At the r²SCAN level, Cs3Cu2O5 (cesium copper oxide) [C2/m, monoclinic] shows a density of 4.25 g/cc, an energy above the convex hull of competing phases of 73 meV per atom and an atomization energy per atom of 3.47 eV atom⁻¹. According to r²SCAN, MoRe2B [Cmcm] has a shear elastic modulus of 185.8 GPa and an elastic modulus of 476 GPa. According to GGA-PBE, AcOI [P4/nmm] has a magnetic moment per atom of 0.00 μB/atom. At the r2SCAN+rVV10 level, KCu2NbSe4 [Ama2] shows a bulk modulus B_0 of 27 GPa. At the HSE level, PbF4 (lead fluoride) [I4/mmm, tetragonal] shows a computed band gap of 3.81 eV. At the r2SCAN+rVV10 level, Mn2Rh3Ge [P-3m1] shows a formation energy per atom of -0.58 eV atom⁻¹. At the GGA-PBE level, EuRe4B4 (europium rhenium boride) [P4_22_12, tetragonal] shows a largest local moment of 6.48 Bohr magnetons, a μ_0M_s of 0.65 T, an abs((N_↑ − N_↓)/(N_↑ + N_↓)) at E_F of 29 % and an energy of the lowest non-ferromagnetic order relative to the ferromagnetic state of 0.0 meV per magnetic atom. At the r²SCAN level, RbLi2YF6 (rubidium lithium yttrium fluoride) [P4/mmm, tetragonal] shows a shear elastic modulus of 46 GPa and an elastic modulus of 116 GPa. According to r2SCAN+U, FeClF2 [I4_1/amd, tetragonal] has a formation energy per atom of -2.08 eV atom⁻¹. At the r²SCAN level, Y4Fe3C3 (yttrium iron carbide) [P-43n, cubic] shows an average volume per atom of 18.8 Å^3/atom. At the G0W0 from r2SCAN level, SrHfO3 [Imma] shows a lowest direct r2SCAN+G0W0 bandgap of 6.42 eV and a difference between the direct and fundamental band gaps (G0W0 from r2SCAN) of 0.10 eV. When SrHfO3 (Pnma) is measured, the band gap is 6.1 eV (film, spectroscopic ellipsometry). According to r²SCAN, Li2ZnCl4 [Fd-3m] has a formation energy per atom of -1.78 eV atom⁻¹.